First-principles data

ordered Mg0.5Zn0.5O in P4/mmm, No. 123, +1.2% (001) biaxial strain; PET-OMat-S (machine-learned potential); energy relative to the unstrained cell 2.023 meV/atom; mean in-plane stress, positive in tension 2.626 GPa
RuW2MoC4 in Pmm2, No. 25; PBEsol; density 12.63 g/cm³; mean distance to the nearest neighbour 2.165 Å; lattice constant a 2.881 Å; lattice constant b 5.601 Å; lattice constant c 4.991 Å; mean distance from the Ru site to its 6 nearest neighbours 2.183 Å
rock-salt SrSe, +1.5% axial strain along [001] at fixed cross-section; WC; theoretical smallest direct gap 2.638 eV; vs experiment: unstrained SrSe (Fm-3m): smallest direct gap = 4.47 eV (single crystal, optical spectra)
2H-SnS2 in P-3m1, No. 164; PET-OMat-S+D3(BJ) (machine-learned potential) (remark: without LO-TO splitting); top optical phonon 337 cm-1; vs experiment: highest zone-centre phonon = 339 cm⁻¹ (single crystal, room-temperature far-infrared reflectivity)
ordered CdTe0.25Se0.75 in P-43m, No. 215; PET-OMAD-S (machine-learned potential); transverse speed of sound in a polycrystal 1.578 km/s; elastic Debye temperature 171.0 K
TaRhRu2 in P4/mmm; PET-OMat-S (machine-learned potential); bulk modulus 256 GPa
Na2Te in Fm-3m, No. 225; PBE; volume 33.1 Å³/atom; vs experiment: volume = 32.42 Å³/atom (diffraction)
alpha-GeTe, -2% (0001) biaxial strain; PBEsol; bulk modulus 46 GPa; vs experiment: unstrained GeTe (rhombohedral, R3m): bulk modulus = 38.7 GPa (ceramic, 300 K, derived from ultrasonic sound velocities)
AlB2-type YB2, uniaxial strain ∥ [11-20]: +1%; PBEsol; mean transverse strain -0.146 %
ordered Ge0.25Si0.75 in Fmm2, No. 42, uniaxial strain ∥ [100]: +1%; HSE06; theoretical smallest direct gap 0.749 eV
TaCoCuAl in P4mm, No. 99; PBE; volume 13.5 Å³/atom
NiCu3 in Pm-3m, No. 221, same cell size and shape as PtCu3; r²SCAN; largest spin moment on one atom 0.000 μB